Calculated properties

At the PET-OMAD-S (machine-learned potential) level, rock salt lithium hydride (-0.8% [111] uniaxial strain) shows a cell volume per atom of 7.8 Å³ per atom. Experiment gives unstrained LiH (Fm-3m) a volume of 8.45 Å³/atom (diffraction). According to PBE+D3(BJ), stannic chloride (P2/c) has a cell volume per atom of 27.0 Å³ per atom. At the Stillinger-Weber (force field) level, SSe2TeZn4 (I-4) (+0.75% [100] uniaxial strain) shows a cell volume per atom of 23.6 Å³ per atom. According to PBE+D3(BJ), B8 aluminium phosphide has a cell volume per atom of 15.6 Å³ per atom. According to DFT-PBEsol, Al5In3N8 (P3m1) has a cell volume per atom of 12.3 Å³ per atom. According to GFN1-xTB (tight binding), Al4P3As (Amm2) (-1.2% biaxial strain in the (001) plane) has a cell volume per atom of 21.2 Å³ per atom. According to DFT-PBE, Al6N5P (P3m1) has a cell volume per atom of 12.0 Å³ per atom. According to PET-OMat-S (machine-learned potential), NbNi2Sc (Pm) (-1.2% [100] uniaxial strain) has a cell volume per atom of 15.3 Å³ per atom. According to DFT (LDA), bismuth ruthenium oxide pyrochlore has a cell volume per atom of 12.0 Å³ per atom. According to MACE-MPA-0 (machine-learned potential), O3-type NaCrS2 (R-3m) has a cell volume per atom of 18.2 Å³ per atom. When NaCrS2 (R-3m) is measured, the volume is 17.67 Å³/atom (4 K, diffraction). According to r2SCAN+SOC, cubic Laves phase lanthanum dialuminide has a cell volume per atom of 22.4 Å³ per atom. According to DFT (LDA), ruthenium oxide (P42/mnm) has a cell volume per atom of 10.1 Å³ per atom. Experimentally, RuO2 (P42/mnm) has a volume of 10.45 Å³/atom (diffraction). According to DFT-PBE, Co3S4 (Fd-3m) has a cell volume per atom of 14.3 Å³ per atom. Experimentally, it has a volume of 14.84 Å³/atom (diffraction). According to DFT-PBE, LiNaNbO6Ta (R3) (ε_biax = -1.5% in the (11-20) plane) has a cell volume per atom of 11.5 Å³ per atom. According to PBE+U, Co3InGaO6 (Cm) has a cell volume per atom of 12.2 Å³ per atom. At the DFT-PBEsol level, HgZnSe2 (P3m1) (at 4.5 GPa) shows a cell volume per atom of 23.9 Å³ per atom. At the PET-OMAD-S (machine-learned potential) level, InN6Sc5 (Cmmm) (ε_biax = +0.75% in the (100) plane) shows a cell volume per atom of 11.5 Å³ per atom. At the revPBE level, AlBNP (Cm) (+1% [001] uniaxial strain) shows a cell volume per atom of 12.3 Å³ per atom. At the DFT-PBEsol level, HfMo4NbW2 (P4/mmm) shows a cell volume per atom of 16.1 Å³ per atom. According to PET-OMat-S (machine-learned potential), FeTi (Pm-3m) has a cell volume per atom of 12.9 Å³ per atom. Experimentally, FeTi (Pm-3m) has a volume of 13.18 Å³/atom (diffraction). According to RPBE, LiCl (P63mc) has a cell volume per atom of 22.7 Å³ per atom. As measured, LiCl (Fm-3m) has a volume of 17.00 Å³/atom (diffraction). At the r2SCAN+rVV10 level, HfSSe (C2/m) shows a cell volume per atom of 23.9 Å³ per atom. According to PET-OMat-S (machine-learned potential), γ-CuTi (P4/nmm) (ε_biax = -1% in the (100) plane) has a cell volume per atom of 14.2 Å³ per atom. As measured, unstrained CuTi (P4/nmm) has a volume of 14.22 Å³/atom (diffraction). According to GFN1-xTB (tight binding), willemite-II trisilicon tetranitride (+1% [001] uniaxial strain) has a cell volume per atom of 10.5 Å³ per atom. Measurements on unstrained Si3N4 (P63/m) find a volume of 10.39 Å³/atom (200 K, diffraction). At the MACE-MPA-0 (machine-learned potential) level, Ba2BiO6Ta (I4/m) shows a cell volume per atom of 16.3 Å³ per atom. At the DFT-PBE level, CHfNW (P3m1) shows a cell volume per atom of 11.3 Å³ per atom. At the PBE+D3(BJ) level, WMo3S5Se3 (Cm) (+1.6% biaxial strain in the (100) plane) shows a cell volume per atom of 18.7 Å³ per atom. According to DFT-PBE, Ge5Sn3 (P3m1) (-2.4% [0001] uniaxial strain) has a cell volume per atom of 27.9 Å³ per atom. According to DFT-r2SCAN, AlLaO6PbTi (P42/mmc) has a cell volume per atom of 11.5 Å³ per atom. According to SevenNet-l3i5 (machine-learned potential), Ba2O6SnTi (P4/mmm) (P = 3 GPa) has a cell volume per atom of 13.6 Å³ per atom. At the rigid-ion Morse (force field) level, Ge3O8Zr (C222) (ε_biax = -2% in the (100) plane) shows a cell volume per atom of 11.0 Å³ per atom. At the PBE+D3(BJ) level, γ-indium sulphide (ε_biax = -2% in the (0001) plane) shows a cell volume per atom of 21.9 Å³ per atom. Experimentally, unstrained In2S3 (R-3c) has a volume of 21.83 Å³/atom (diffraction).